According to r²SCAN, Li2Ca [Fd-3m] has a magnetic moment per atom of 0.00 μ_B/atom.

According to r²SCAN, Pt4Ir2HfEu [I4/mmm] has a magnetic moment per atom of 0.00 μ_B/atom.

According to rVV10, MgO2H2 [Fdd2] has a magnetic moment per atom of 0.00 μ_B/atom.

According to r2SCAN+rVV10, Re2CoO8 [C2/m] has a magnetic moment per atom of 0.00 μ_B/atom. In experiments on Re2CoO8 (P-3m1), the saturation moment per atom is 0.1818 μB (powder, 2 K, VSM M-H curve to 9 T).

At the r2SCAN+rVV10 level, NiKSe2 [R-3m] (remark: the magnetic order is undecided) shows a magnetic moment per atom of 0.00 μ_B/atom.

According to r2SCAN+rVV10, MnCrO4 [Cmmm] has a magnetic moment per atom of 0.00 μ_B/atom. In the lab, Mn0.5Cr0.5O2 (alloy, orthorhombically distorted rutile, CaCl2 type, Pnnm) shows a saturation moment per atom of 0.107 μB.

At the r²SCAN level, SnInBa [Pnma] shows a magnetic moment per atom of 0.00 μ_B/atom.

According to r2SCAN+rVV10, lanarkite-type MoPb2O5 has a magnetic moment per atom of 0.00 μ_B/atom.